1. MnCo (Pmma), +0.5% equibiaxial strain in (001): MEAM (force field) energy relative to the unstrained cell 0.435 meV/atom, mean in-plane stress, positive in tension 1.249 GPa
2. Pd2Fe7 (P-31m): DFT-PBEsol density of states within about 0.2 eV of the Fermi level 0.986 states/eV per atom, spin polarisation near the Fermi level -66.23 %, largest spin moment on one atom 2.706 μB
3. Sr4IrRu (P4/mmm): PET-OMat-S (machine-learned potential) volume 32.1 Å³ per atom
4. wurtzite zinc telluride (P63mc), +2% equibiaxial strain in (11-20): HLE17 calculated smallest direct gap 1.579 eV [expt.: ZnTe (P63mc): band gap 2.3 eV (nanostructure, micro-photoluminescence of single nanowires at room temperature)]